{"compound": "CaPdO3", "space_group": "R-3", "method": "PET-OMat-S (machine-learned potential)", "remark": "without LO-TO splitting", "highest phonon wavenumber at q = 0 (without LO–TO splitting) [cm^-1]": 620}
{"compound": "InK2RbCl4", "space_group": "P2/m", "method": "r2SCAN", "remark": "without LO-TO splitting", "highest phonon wavenumber at q = 0 (without LO–TO splitting) [cm^-1]": 149}
{"compound": "wurtzite GaP", "measured": "GaP (F-43m): highest zone-centre phonon 366 cm⁻¹ (300 K, infrared reflectivity)", "method": "BLYP", "remark": "without LO-TO splitting", "highest phonon wavenumber at q = 0 (without LO–TO splitting) [cm^-1]": 337}
{"compound": "Cu3As", "space_group": "Pm-3m", "method": "PBEsol", "remark": "without LO-TO splitting", "highest phonon wavenumber at q = 0 (without LO–TO splitting) [cm^-1]": 351}
{"compound": "BeK2GeTe4", "space_group": "I-4", "system": "+1% (001) biaxial strain", "method": "r2SCAN", "remark": "without LO-TO splitting", "highest phonon wavenumber at q = 0 (without LO–TO splitting) [cm^-1]": 428}
{"compound": "Hg2GeTe4", "space_group": "I-4", "method": "HSE06", "remark": "without LO-TO splitting", "highest phonon wavenumber at q = 0 (without LO–TO splitting) [cm^-1]": 238}
{"compound": "Mg2C3", "space_group": "C2/m", "system": "-1.5% (100) biaxial strain", "method": "PBEsol", "remark": "without LO-TO splitting", "highest phonon wavenumber at q = 0 (without LO–TO splitting) [cm^-1]": 1721}
{"compound": "ThBaF6", "space_group": "Fm-3m", "method": "HISS", "remark": "without LO-TO splitting", "highest phonon wavenumber at q = 0 (without LO–TO splitting) [cm^-1]": 556}
{"compound": "CuO", "space_group": "P4_2/mmc", "system": "constrained to the AgO lattice", "measured": "unstrained CuO (monoclinic tenorite, C2/c): highest zone-centre phonon 633.5 cm⁻¹ (powder, in situ Raman)", "method": "BEEF-vdW", "remark": "without LO-TO splitting", "highest phonon wavenumber at q = 0 (without LO–TO splitting) [cm^-1]": 309}
{"compound": "Ta2SrBa3O9", "space_group": "P-3m1", "method": "PBEsol", "remark": "without LO-TO splitting", "highest phonon wavenumber at q = 0 (without LO–TO splitting) [cm^-1]": 828}
{"compound": "SnThK2SeS3", "space_group": "Pm", "method": "PBEsol", "remark": "without LO-TO splitting", "highest phonon wavenumber at q = 0 (without LO–TO splitting) [cm^-1]": 275}
{"compound": "9R-RuBaO3", "system": "+0.8% axial strain in the [0001] direction", "measured": "unstrained RuBaO3 (9-layer polytype, R-3m): highest zone-centre phonon 625 cm⁻¹ (single crystal, 300 K, Raman scattering)", "method": "r2SCAN", "remark": "without LO-TO splitting", "highest phonon wavenumber at q = 0 (without LO–TO splitting) [cm^-1]": 646}
{"compound": "BeCa2N2", "space_group": "I4/mmm", "method": "PBEsol", "remark": "without LO-TO splitting", "highest phonon wavenumber at q = 0 (without LO–TO splitting) [cm^-1]": 1208}
{"compound": "PtZrHf2", "space_group": "P4/mmm", "method": "PBEsol", "remark": "without LO-TO splitting", "highest phonon wavenumber at q = 0 (without LO–TO splitting) [cm^-1]": 196}
{"compound": "Al2PdHf", "space_group": "P4/mmm", "method": "SevenNet-0 (machine-learned potential)", "remark": "without LO-TO splitting", "highest phonon wavenumber at q = 0 (without LO–TO splitting) [cm^-1]": 277}
{"compound": "InIrBe4", "space_group": "F-43m", "method": "PET-OMAD-S (machine-learned potential)", "remark": "without LO-TO splitting", "highest phonon wavenumber at q = 0 (without LO–TO splitting) [cm^-1]": 653}